Simulation summary

r2SCAN+rVV10 run on hexagonal MoS4Zr [P-6m2, hexagonal] finished: bulk modulus = 49 GPa
MEAM (force field) run on monoclinic Fe2Ni [C2/m, monoclinic] (remark: doubtful: it relaxed to a cell whose proportions differ from the given one's by over 8%) finished: bulk modulus = 173 GPa [experiment: Fe2Ni (alloy, Fm-3m): bulk modulus 101.6 GPa (298 K, adiabatic)]
AM05 run on trigonal AlAs3GaIn [P3m1, trigonal] finished: bulk modulus = 63 GPa
MACE-MPA-0 (machine-learned potential) run on SnSi11 [P3m1] finished: bulk modulus = 80 GPa
SevenNet-l3i5 (machine-learned potential) run on RbBiF4 [R-3m] finished: bulk modulus = 42 GPa
PET-OMat-S (machine-learned potential) run on monoclinic Ge6Si5Sn [Pm, monoclinic] finished: bulk modulus = 65 GPa
PET-OMAD-S (machine-learned potential) run on cubic GaMo6Sb [Pm-3, cubic] finished: bulk modulus = 231 GPa
rVV10 run on Pb3BrI5 [P3m1] finished: bulk modulus = 17 GPa
PET-OMat-S (machine-learned potential) run on rhombohedral C2MoTiW [R3m, rhombohedral] finished: bulk modulus = 232 GPa
DFT-PBE run on hcp scandium finished: bulk modulus = 54 GPa [experiment: bulk modulus 56.6 GPa (CRC Handbook value)]
DFT-PBE run on trigonal Al2As3In [P3m1, trigonal] finished: bulk modulus = 59 GPa
GFN1-xTB (tight binding) run on rhombohedral PbSi6Sn [R3m, rhombohedral] finished: bulk modulus = 46 GPa
MACE-MPA-0 (machine-learned potential) run on rhombohedral CN8Si5 [R-3m, rhombohedral] finished: bulk modulus = 295 GPa
DFT (LDA) run on tetragonal Al2GaInSb4 [P-4m2, tetragonal] finished: bulk modulus = 54 GPa
PET-OMAD-S (machine-learned potential) run on orthorhombic Ge2TaZr [Pmmm, orthorhombic], on the lattice of ZrTaSi2 finished: bulk modulus = 188 GPa
MACE-MPA-0 (machine-learned potential) run on orthorhombic Mg3SiTe [Pmmm, orthorhombic] finished: bulk modulus = 39 GPa